PBEsol predicts that erbium disilicide (ErSi2) (P6/mmm, No. 191) (-3% biaxial strain parallel to (0001)) has an a of 3.904 Å, a c of 3.919 Å, a crystal density of 7.171 g/cm³, a mean nearest-neighbour distance of 2.498 Å, a shortest Si–neighbor distance in the first coordination shell of 2.254 Å and a longest Si bond length in the first coordination shell of 2.254 Å. Measurements on unstrained ErSi2 (P6/mmm) find a density of 7.257 g/cm³ (X-ray). Measurements on unstrained ErSi2 (hexagonal, P6/mmm) find a = 3.78 Å.

GFN1-xTB (tight binding) gives carborundum (SiC) (P-6m2, No. 187) a mean atomic volume of 12 Å³/atom. In the lab, SiC (R3m) shows a volume of 10.33 Å³/atom (diffraction).

PBEsol gives wurtzite CdTe (P63mc) (at 2 GPa) an a of 4.524 Å, a c of 7.429 Å, a crystal density of 6.055 g/cm³, a mean nearest-neighbour distance of 2.775 Å, a shortest Cd–neighbor distance in the first coordination shell of 2.775 Å and a longest Cd bond length in the first coordination shell of 2.778 Å. In experiments on CdTe (hexagonal, P63mc) at ambient pressure, a = 4.57, c = 7.47 Å. In experiments on CdTe (wurtzite, P63mc) at ambient pressure, the density is 5.9 g/cm³ (300 K).

PBE predicts that SnZr2Sr3O9 (P4/mmm, No. 123) (remark: without LO-TO splitting) has a top zone-centre optical mode of 758 cm-1.

SCAN predicts that ordered Ba0.5Ca0.5CdSi (Pmm2, No. 25) has a DOS within ~0.2 eV of E_F of 0.336 states/eV per atom.

HSE06@PBE gives a sheet of WSSe a calculated bandgap energy of 2.3 eV.

rev-vdW-DF2 gives TaAuLiCl6 (R3, No. 146) ([1-100] axis strained uniaxially by -3%) (remark: doubtful: the average over energy may be far from the value at the Fermi level itself, and can even change the other way) a DOS within ~0.2 eV of E_F of 0.632 states/eV per atom.

r2SCAN predicts that AlHf (P4/mmm, No. 123) (constrained to the TiAl lattice) has a bulk elastic modulus of 197 GPa.

PET-OMat-S (machine-learned potential) predicts that ZrGeSi4N8 (I-4) has a heat of formation of -0.9 eV atom⁻¹.

r2SCAN gives Co2FeCrN4 (Cm, No. 8) (-1% biaxial strain parallel to (001)) a DOS within ~0.2 eV of E_F of 0.690 states/eV per atom, an E_strain of 1.789 meV atom⁻¹ and a mean biaxial stress (tension positive) of -2.708 GPa.

PBE gives Ir2Mn15Ho2 (R-3m, No. 166) a heat of formation of 0.0 eV atom⁻¹.

PBEsol predicts that beta-trigermanium tetranitride (P6_3/m, No. 176) (+1% biaxial strain parallel to (0001)) has a mean atomic volume of 13 Å³/atom.

AM05 predicts that AlBiO3 (R3m, No. 160) ([11-20] axis strained uniaxially by -0.75%) has a hole conductivity effective mass (directional harmonic mean) of 1.367 m₀.

MACE-MPA-0+D3(BJ) (machine-learned potential) predicts that ordered AlIn0.5Ga0.5O3 (P-3m1, No. 164) has a heat of formation of -2.5 eV atom⁻¹.

r2SCAN predicts that Ga6Mn6Hf (P6/mmm, No. 191) (remark: doubtful: it includes the strain energy of another functional's geometry) has a heat of formation of -0.1 eV atom⁻¹.

GW (G0W0 from PBE) gives PbCoNb (F-43m, No. 216) a calculated min. direct gap of 1.500 eV.

HSE03 predicts that GeS2 (Pa-3) has a calculated bandgap energy of 0.0 eV. In experiments on GeS2 (phase not stated), the band gap is 3.4 eV.

PBE predicts that SnS2 (I-42d) (+2.4% biaxial strain in the (001) plane) has a mean atomic volume of 32 Å³/atom.

GFN1-xTB (tight binding) gives ordered InP0.5As0.5 (I-42d, No. 122) a bulk elastic modulus of 60 GPa.

RPBE predicts that ordered Hf0.5Zr0.5SiO4 (I-4m2, No. 119) (remark: doubtful: it includes the strain energy of another functional's geometry) has a heat of formation of -2.9 eV atom⁻¹.

SevenNet-l3i5 (machine-learned potential) predicts that W3MoCrN5 (P3m1) (-0.5% uniaxial strain along [0001]) has an E_strain of 0.421 meV atom⁻¹ and a stress along the uniaxial loading direction (positive for tension) of -2.684 GPa.

PBEsol predicts that VHf2N3 (Immm, No. 71) (spin-paired calculation) has an a of 3.112 Å, a unit-cell parameter b of 4.391 Å, a c of 9.281 Å, a crystal density of 11.78 g/cm³ and a mean nearest-neighbour distance of 2.174 Å.

r2SCAN gives NbMoN2 (P-6m2, No. 187) a DOS within ~0.2 eV of E_F of 0.480 states/eV per atom and an avg. Fermi velocity v_F of 3.846 10⁵ m/s.

PBE gives ZnMnNa2As2 (P-4m2, No. 115) a hole conductivity effective mass (directional harmonic mean) of 0.305 m₀ and a maximum site-projected spin moment of 3.750 Bohr magnetons.